DFT results

| Compound | Symmetry | Case | Functional | Volume per atom [Å^3/atom] | lab value |
|---|---|---|---|---|---|
| Y₃Ni₁₃B₂ | P6/mmm, hexagonal | (0001) in-plane biaxial strain of +1.5% | PBEsol | 13 | - |
| CuO | P4₂/mmc, tetragonal | P = 8 GPa | CHGNet 0.3.0 (machine-learned potential) | 10 | CuO (C2/c) at ambient pressure: volume = 10.13 Å³/atom (diffraction) |
| LaYNb₂O₈ | C2, monoclinic | - | PBE | 13 | - |
| lithium niobite (LiNbO₂) | - | (112̄0) in-plane biaxial strain of +1% | PBEsol | 10 | unstrained LiNbO2 (P63/mmc): volume = 9.66 Å³/atom (diffraction) |
| FeCoGa₂ | P4/mmm, tetragonal | ε_[110] = -2.4%, uniaxial | PBEsol | 11 | - |
| ordered SnSe₀.₂₅Te₀.₇₅ | P4/mmm, tetragonal | - | r2SCAN | 31 | - |
| Na2CoAlO4 | C2/m | - | PBEsol | 9 | - |
| SnSiO4 | F-43m | - | MACE-MPA-0 (machine-learned potential) | 23 | - |
| ordered Sn₀.₂₅Si₀.₇₅O₂ | C2, monoclinic | - | rigid-ion Morse (force field) | 15 | - |
| Sr₂TiSnO₆ | P4/mmm, tetragonal | - | vdW-DF-C09 | 13 | - |
| body-centered cubic Ag | - | - | CHGNet 0.3.0 (machine-learned potential) | 18 | Ag (Fm-3m): volume = 16.87 Å³/atom (diffraction) |
| ZrTi₂SnS₈ | C2/m, monoclinic | ε_[100] = -1.5%, uniaxial | PBE+D3(BJ) | 20 | - |